First-principles data

rock-salt BaTe (Fm-3m), at 3 GPa / GGA-PBEsol / V/N: 39 Å^3/atom; vs experiment: BaTe (Fm-3m) at ambient pressure: volume 42.62 Å³/atom (diffraction)
Ba (Im-3m), -1.2% uniaxial strain along [111] / PET-MAD-S 1.6 (machine-learned potential) / E_strain: 0.525 meV per atom / uniaxial stress (tension positive): -0.228 GPa
fluorite-type lanthanum dihydride (Fm-3m), -1.5% biaxial strain in the (001) plane, other dimensions held / r2SCAN meta-GGA / resistivity–mean free path product in the basal plane: 16.77 10⁻¹⁶ Ω m² / c-axis resistivity–mean free path product: 17.29 10⁻¹⁶ Ω m² / E_strain: 3.116 meV per atom / avg. in-plane stress (+ = tension): -2.266 GPa
ordered Ge0.25Si0.75 (Fmm2), -1% uniaxial strain along [100] / RPBE / E_strain: 1.115 meV per atom / uniaxial stress (tension positive): -1.527 GPa
rocksalt cadmium monoxide, +0.8% uniaxial strain along [111] / r2SCAN meta-GGA / lattice parameter along the a axis: 4.710 Å / volumetric mass density: 8.163 g/cm^3 / nearest-neighbor distance averaged over all atoms: 2.355 Å / smallest first-neighbour distance of cadmium: 2.355 Å / maximum first-shell bond length around cadmium: 2.355 Å / average Poisson strain: -0.271 %; vs experiment: unstrained CdO (Fm-3m): a = 4.7 Å; unstrained CdO (rock-salt, Fm-3m): density 8.2 g/cm³
In2NSb (R3m) / GGA-PBEsol / V/N: 23 Å^3/atom
silver hydrogen difluoride (AgHF2) (R-3m) / GGA-PBE / heat of formation: -1.3 eV per atom
hexagonal Na3Sb (P63/mmc), +2% biaxial strain in the (0001) plane / r2SCAN meta-GGA / direction-averaged hole mass mh (harmonic mean): 0.340 m_e / E_strain: 3.572 meV per atom / avg. in-plane stress (+ = tension): 1.043 GPa
aluminium antimonide (AlSb), +4.5% biaxial strain in the (001) plane / GGA-PBEsol / longitudinal wave speed cL in a polycrystal: 4.452 km/s / polycrystalline transverse sound velocity: 2.603 km/s / Debye temperature from elastic wave velocities: 275.6 K; vs experiment: unstrained AlSb (F-43m): longitudinal speed of sound 4.85 km/s (298 K), transverse speed of sound 2.84 km/s, Debye temperature 292 K
Rb4Br3F (Pm-3m) / GGA-PBE / incompressibility: 13 GPa
Cu3AsS4 (I-42m) / GGA-PBEsol / V/N: 18 Å^3/atom; vs experiment: Cu3AsS4 (Pmn21): volume 18.27 Å³/atom (diffraction)
TiSi2C3 (I-4m2), +3% biaxial strain in the (001) plane, other dimensions held / GLLB-SC / direction-averaged hole mass mh (harmonic mean): 0.788 m_e